Compound	Space group	Case	Theory	Remark	Atomic volume [Å³ per atom]	measured
chalcopyrite AlAgSe2	-	-	LDA	-	23.3	volume 23.83 Å³/atom (diffraction)
Pb5SnSi2	I-4	-	GGA-PBEsol	-	34.2	-
Sc3CuAs2Te2	P-4m2	-	HSE	-	29.5	-
stannite SnCoCu2S4	-	-	HSE	not the ground state	20.0	volume 19.63 Å³/atom (diffraction)
Zn2GeSiAs4	I-42m	-	r²SCAN	-	22.0	-
InNb6Mo	Pm-3	-	SOGGA11	-	18.1	-
WNbSSe3	P3m1	-	optPBE-vdW	-	21.7	-
Pb2PtCaO6	Cmmm	at p = 5 GPa	r²SCAN	-	13.6	-
NbHf2CN2	I4/mmm	-	r²SCAN	-	11.6	-
BiRbSTe	R3m	-	r²SCAN	-	33.7	-
RhAgKRbH6	P3m1	-	GGA-PBEsol	-	15.4	-
GaIn3S3Se3	R3	-	LDA	-	22.2	-
SnAuAgLi2S4	I222	-	LDA	-	19.7	-
NaSbTe2	R3m	-	GGA-PBEsol	-	31.4	-
La2AsTe	R-3m	under biaxial strain of +1% in the (11-20) plane	LDA	-	30.5	-
Rh2TaW3	Fmm2	-	BEEF-vdW	-	16.4	-